Calculated properties

Rb2PbCdCl6 (space group P4/mmm)
functional: PBEsol
lattice constant a: 5.449 Å
lattice constant c: 10.63 Å
density: 3.699 g/cm³
mean distance to the nearest neighbour: 2.830 Å

HInO2 (space group Pa-3)
functional: PBEsol
lattice constant a: 5.325 Å
density: 6.502 g/cm³
mean distance to the nearest neighbour: 1.458 Å
experiment: a = 5.315 Å (powder, X-ray diffraction); HInO2 (Pmn21): density = 6.25 g/cm³ (X-ray density)

ordered MnS0.5Te0.5 (space group Pm), +1.5% [100] uniaxial strain
functional: PBEsol
remark: doubtful
lattice constant a: 6.482 Å

GeSb2SeTe3, 2D sheet
functional: PBEsol
lattice constant a: 4.128 Å
mean distance to the nearest neighbour: 2.899 Å
height between the outermost atoms: 10.84 Å

Ba2ZrTiO6 (space group P4/mmm), at 12 GPa
functional: PBEsol
lattice constant a: 5.635 Å
lattice constant c: 4.017 Å
density: 6.635 g/cm³
mean distance to the nearest neighbour: 2.130 Å
shortest distance from Ba to its first shell of neighbours: 2.818 Å
longest distance from Ba to its first shell of neighbours: 2.830 Å

MnFePtNi9 (space group P4mm)
functional: PBE
lattice constant a: 3.593 Å
lattice constant c: 10.78 Å
density: 9.953 g/cm³
mean distance to the nearest neighbour: 2.513 Å

double perovskite strontium nickel tungstate (space group I4/m), at p = 10 GPa
functional: PBE
lattice constant a: 5.475 Å
lattice constant c: 7.884 Å
density: 7.220 g/cm³
mean distance to the nearest neighbour: 2.055 Å
mean distance from the Ni site to its 6 nearest neighbours: 2.009 Å
experiment: Sr2NiWO6 (I4/m) at ambient pressure: a = 5.56, c = 7.919 Å (powder, X-ray diffraction); Sr2NiWO6 (tetragonal double perovskite, I4/m): density = 6.97 g/cm³ (powder, nanostructure, 292 K, X-ray density, nanocrystalline, 49 nm crystallites, XRD Rietveld refinement)

ScBN2 (space group Pna2_1)
functional: PBE
lattice constant a: 5.000 Å
lattice constant b: 6.416 Å
lattice constant c: 4.631 Å
density: 3.746 g/cm³
mean distance to the nearest neighbour: 1.697 Å